PBEsol run on orthorhombic Ga₂AlIn₄P₇ [Imm2, #44] (remark: doubtful) finished: direction-averaged optical dielectric constant = 10.64, directionally averaged long-wavelength refractive index = 3.263
r²SCAN run on K2PdH6 [Fm-3m] (remark: without LO-TO splitting) finished: highest phonon wavenumber at q = 0 (without LO–TO splitting) = 1976 cm⁻¹
r²SCAN run on Ti3TaN [Pm-3m] finished: mass per unit volume = 7.761 g/cm^3, mean NN distance = 2.257 Å, cell parameter a = 4.169 Å, ⟨d_NN⟩ (Ti site, 2-fold coordination) = 2.084 Å
PBEsol run on tetragonal PtPdSn₄ [P4/mmm, #123] finished: DOS within ~0.2 eV of E_F = 0.361 states/eV per atom
HSE06 run on tetragonal Ag₂Pd₃Zn [P4/mmm, #123] finished: DOS within ~0.2 eV of E_F = 0.193 states/eV per atom
r²SCAN run on tetragonal MgAg₂SiS₄ [I4̄2m, #121], at p = 4 GPa finished: lowest zone-centre optic mode frequency (negative when imaginary) = 42.00 cm⁻¹, direction-averaged optical dielectric constant = 5.394, directionally averaged long-wavelength refractive index = 2.322, linear birefringence (e-ray index minus o-ray index) = 0.155
PBEsol run on In2Al2P3As [R3m], -1.5% biaxial strain in the (0001) plane finished: total energy per atom referenced to zero strain = 5.089 meV atom⁻¹, half-trace of the in-plane stress tensor (compression negative) = -2.361 GPa
r2SCAN+rVV10 run on cubic CoPd₃ [Pm3̄m, #221] finished: DOS within ~0.4 eV of E_F = 1.065 states/eV per atom, spin polarization around the Fermi energy = -53.92 %, maximum site-projected spin moment = 2.276 μ_B; vs observed: CoPd3 (alloy, Fm-3m): ordered moment 2 μB (for Co, neutron diffuse scattering)
PBEsol run on triclinic LiCdBO₃ (lithium cadmium borate) [P1̄, #2] finished: average volume per atom = 11 Å3/atom; vs observed: volume 10.99 Å³/atom (diffraction)
PBEsol run on Mo2ZrN [Cmmm] (remark: without LO-TO splitting) finished: highest phonon wavenumber at q = 0 (without LO–TO splitting) = 583 cm⁻¹
PBEsol run on trigonal MgYPt₂Si₂ [P3̄m1, #164] (remark: without LO-TO splitting) finished: highest phonon wavenumber at q = 0 (without LO–TO splitting) = 350 cm⁻¹
rVV10 run on monoclinic Ti₂SSe₃ [C2/m, #12] finished: ⟨d_NN⟩ (Ti site, 6-fold coordination) = 2.549 Å
PET-OMat-S (machine-learned potential) run on tetragonal Ti₄Al₃ [I4/mmm, #139] finished: bulk modulus K = 100 GPa
PBEsol run on tetragonal Zr₂Nb₂Zn [I4/mmm, #139] finished: DOS within ~0.2 eV of E_F = 1.016 states/eV per atom, arithmetic mean of the Voigt and Reuss shear moduli = 44.54 GPa, Hill-averaged Young's modulus = 119.8 GPa, stiffness matrix element C11 = 199.1 GPa, stiffness matrix element C12 = 99.35 GPa, stiffness matrix element C13 = 101.7 GPa
r²SCAN run on monoclinic YNi₃ZnAl [P2/m, #10] finished: λ_ep = 0.279, electronic MFP λ_e (T = 300 K) = 8.744 nm
PET-OMat-S (machine-learned potential) run on tetragonal Al₄SnSiS₂ [I4̄, #82] finished: lowest zone-centre optic mode frequency (negative when imaginary) = 86.51 cm⁻¹
MS-PBEl run on HfGe5N8 [I-4] finished: average volume per atom = 12 Å3/atom
r²SCAN run on cubic Ba₂OsH₆ [Fm3̄m, #225] finished: direction-averaged optical dielectric constant = 4.150, directionally averaged long-wavelength refractive index = 2.037, linear birefringence (e-ray index minus o-ray index) = 0.000
OFR2 run on orthorhombic Hf₂NbTiN₂ [Amm2, #38] finished: DOS within ~0.2 eV of E_F = 0.423 states/eV per atom
HSE06 run on monoclinic GaAlB₂P₄ [Pm, #6], (100)-plane biaxial strain: -0.8% finished: computed minimum direct band gap = 1.213 eV, total energy per atom referenced to zero strain = 1.819 meV atom⁻¹, half-trace of the in-plane stress tensor (compression negative) = -2.323 GPa
PET-MAD-S 1.6 (machine-learned potential) run on rhombohedral In₂Al₂As₃P [R3m, #160] finished: average volume per atom = 25 Å3/atom
PBEsol run on CuAu-ordered GaAlN2 [P-4m2], +1.12% shear strain between [100] and [001] finished: lowest zone-centre optic mode frequency (negative when imaginary) = 251.8 cm⁻¹, mean κ_lat (T = 300 K) = 132.6 W m⁻¹ K⁻¹, κ_L perpendicular to c at 300 K = 145.0 W m⁻¹ K⁻¹, c-axis lattice thermal conductivity at 300 K = 107.9 W m⁻¹ K⁻¹, average lattice thermal conductivity of the isotopically pure crystal at 300 K = 141.4 W m⁻¹ K⁻¹
HSE06 run on cubic Li₃SbS₄ (lithium thioantimonate) [P4̄3m, #215], (001)-plane biaxial strain: -0.5% finished: computed minimum direct band gap = 2.438 eV
LDA run on SrCO3 [Ama2] (remark: doubtful) finished: hole effective mass m_h* harmonically averaged over directions = 2.886 m_0
SOGGA11-X run on Cd2AlPN4 [Pmn21] finished: computed minimum direct band gap = 4.390 eV
PBEsol run on orthorhombic MoWSi₄ [Cmmm, #65], cell parameters taken from MoWGe₄ finished: DOS within ~0.2 eV of E_F = 0.128 states/eV per atom
PBEsol run on triclinic Sr₂Al₂Si₂P₃N₃ [P1, #1] finished: direction-averaged optical dielectric constant = 7.769, directionally averaged long-wavelength refractive index = 2.787
r²SCAN run on rhombohedral AcRhH₆ [R3̄m, #166], (0001)-plane biaxial strain: -1% (remark: without LO-TO splitting) finished: highest phonon wavenumber at q = 0 (without LO–TO splitting) = 2005 cm⁻¹
SevenNet-0 (machine-learned potential) run on tetragonal VCrNi₈ [P4/m, #83], (001)-plane biaxial strain: +2.4% finished: lowest zone-centre optic mode frequency (negative when imaginary) = 125.7 cm⁻¹
r²SCAN run on hexagonal Pt₂Ge [P6₃/mmc, #194], cell parameters taken from Ni₂Ge finished: DOS within ~0.2 eV of E_F = 0.345 states/eV per atom
PBEsol run on trigonal InAl₃AsSb₃ [P3m1, #156] finished: stiffness matrix element C44 = 21.46 GPa, ν (Hill average) = 0.291, estimated Vickers hardness (empirical correlation) = 3.894 GPa, polycrystalline P-wave velocity = 4.370 km s⁻¹, v_t (polycrystal) = 2.372 km s⁻¹, θ_D from the mean sound velocity = 257.1 K
PBEsol run on tetragonal BaSrMo₂O₈ [I4̄m2, #119] finished: CBM effective mass = 1.13 m_0